Within HSE06 hybrid DFT, Li2TeO4 [P4122] is found to have a theoretical smallest direct gap of 4.47 eV. Within r2SCAN+rVV10, NbIn [I4/mmm] is found to have a net magnetic moment μ of 0.00 μB/atom. The (10-12) surface of MoB3 [R-3m] was studied in r2SCAN meta-GGA, where its surface energy per unit area equals 3.06 J/m^2. B-Nb2O5 [C2/c] was studied in DD-r2SCANH with spin-orbit coupling, where its theoretical band-gap energy equals 4.59 eV. Experiment gives Nb2O5 (U3O8 type) a band gap of 3.3 eV. trigonal Bi8Ca8NaK7Cl48 [P-3, #147] was studied in HSEsol, where its net magnetic moment μ equals 0.00 μB/atom. Within r2SCAN meta-GGA, a (21-30) slab of WC-type CrC (spin-unpolarized) is found to have a surface energy per unit area of 3.55 J/m^2. Within r2SCAN meta-GGA, monoclinic Mg3Ba2Si4 [C2/m, #12] (elements: metals) is found to have a lowest antisite pair formation energy of 1.22 eV. cubic Cu3La3Sb4 [I-43d, #220] was studied in r2SCAN meta-GGA, where its net magnetic moment μ equals 0.00 μB/atom. Within r2SCAN+rVV10, tetragonal Hf5BN4 [I4/m, #87] is found to have a theoretical density of 13.33 g/cc, a decomposition energy ΔEd (compound minus competing phases) of -1 meV per atom, a cohesive energy of the solid of 7.68 eV atom⁻¹ and an electronic DOS g(EF) of 0.23 per eV per atom. Within r2SCAN meta-GGA, a (061) slab of orthorhombic AgCu2La2 [Cmmm, #65] is found to have a surface energy per unit area of 0.91 J/m^2. Within RPBE, a (150) slab of orthorhombic ZnHf2N [Cmcm, #63] is found to have an energy of nitrogen adsorption with the revised Perdew–Burke–Ernzerhof (RPBE) functional of -2.67 eV. A (010) slab of monoclinic SnCdAg2Te3Se [Cm, #8] was studied in r2SCAN meta-GGA (remark: on (010), C next to Cd, H to Te), where its activation barrier Ea for CH4(ads) dissociation calculated with the r2SCAN functional equals 2.12 eV, its ΔE‡_diss from CH4(g) (r²SCAN) equals 1.976 eV and its r2SCAN saddle-point energy for CH4 dissociation equals 1.98 eV. Within r2SCAN+rVV10, a (11-1) slab of monoclinic GaY6Te3S2 [C2/m, #12] is found to have a work function Φ of 2.44 eV. Within r2SCAN meta-GGA, orthorhombic TaZn2N3 [Cmc21, #36] is found to have a theoretical band-gap energy of 2.66 eV. Experiment gives TaZn2N3 (alloy, P63mc) a band gap of 2.4 eV (film, UV-Vis absorption). monoclinic Li5GeAs3 [C2/c, #15] was studied in r2SCAN meta-GGA, where its enthalpy of formation equals -0.60 eV atom⁻¹. Within r2SCAN+U, monoclinic MgCu16Sr7O24 [Cm, #8] is found to have a theoretical density of 5.45 g/cc. triclinic Ca2Mg(PO4)2·2H2O [P-1, #2] was studied in r2SCAN+U ΔSCF, scaled to measurement, where its estimated energy of the first Ce³⁺ 4f–5d absorption band equals 3.91 eV. Within r2SCAN meta-GGA, the (010) surface of Y5Sb4Se [Immm] (remark: on (010), nearest to Sb and Y) is found to have an activation barrier Ea for NH3(ads) dissociation calculated with the r2SCAN functional of 1.56 eV, a ΔE‡_diss from NH3(g) (r²SCAN) of 0.49 eV, a r2SCAN final-state (FS) energy of NH3 split into neighbouring adsorbates of 0.49 eV and a r2SCAN saddle-point energy for NH3 dissociation of 0.49 eV. Within HSE06 hybrid DFT, alpha-SrSiO3 is found to have an enthalpy of formation of -3.13 eV atom⁻¹. In the lab, it shows a formation enthalpy of -1633.9 kJ/mol, or -3.3868 eV/atom (298 K). hexagonal GaTi4C2 [P63/mmc, #194] was studied in r2SCAN meta-GGA, where its Wulff-averaged surface energy equals 2.266 J/m^2, its proportion of the equilibrium particle surface occupied by the dominant facet type equals 49 %, its particle flatness (Wulff model) equals 1, its Wulff shape elongation equals 1, its Wulff shape sphericity Ψ equals 0.93 and its formation energy of a 5-nanometer particle equals -0.554 eV atom⁻¹. Within r2SCAN meta-GGA, rhombohedral Fe4CoZnO8 [R3m, #160] is found to have a volume of 10.5 Å3/atom. Within r2SCAN meta-GGA, cubic La31Sr [Pm-3m, #221] is found to have a volume of 38.9 Å3/atom. Within G0W0 with spin-orbit coupling, Pb16MgZn3Ti4Nb8O48 [Cm] is found to have a theoretical band-gap energy of 3.47 eV. orthorhombic ordered Ge0.25Si0.75O2 [Immm, #71] was studied in an optimally tuned hybrid (PBE-based, with a spin-orbit correction), where its theoretical optimally tuned hybrid-functional separation between the lowest direct gap and the fundamental gap equals 0.00 eV. Within r2SCAN meta-GGA, a (100) slab of monoclinic AgC3O5N5 [P21/c, #14] is found to have a surface energy per unit area of 0.19 J/m^2. Within r2SCAN meta-GGA, orthorhombic Hf5Ge2Sb2 [Cmce, #64] is found to have a net magnetic moment μ of 0.00 μB/atom. Within r2SCAN meta-GGA, a (112) slab of tetragonal Ga7AuCa2 [P4mm, #99] is found to have an adsorption energy of the undissociated H2 molecule with the r²SCAN meta-GGA of -0.11 eV. The (231) surface of FeIr4 [I4/m] was studied in r2SCAN+rVV10, where its work function Φ equals 5.04 eV. orthorhombic AlBaH5 [Pna21, #33] was studied in r2SCAN meta-GGA, where its theoretical density equals 3.43 g/cc, its decomposition energy ΔEd (compound minus competing phases) equals -42 meV per atom and its cohesive energy of the solid equals 2.91 eV atom⁻¹. monoclinic CuCaSi2 [P21/m, #11] was studied in r2SCAN meta-GGA, where its Wulff shape elongation equals 1.13, its particle flatness (Wulff model) equals 1.19, its proportion of the equilibrium particle surface occupied by the dominant facet type equals 36 %, its Wulff-averaged surface energy equals 1.01 J/m^2, its formation energy of a 5-nanometer particle equals -0.286 eV atom⁻¹ and its Wulff shape sphericity Ψ equals 0.92. Within r2SCAN meta-GGA, GdIr3B2 [P6/mmm] is found to have a modulus of rigidity of 143 GPa and a Young's modulus of elasticity of 363 GPa. Within HSE06 hybrid DFT, orthorhombic Li2Ge2O5 [Ccc2, #37] is found to have a net magnetic moment μ of 0.00 μB/atom.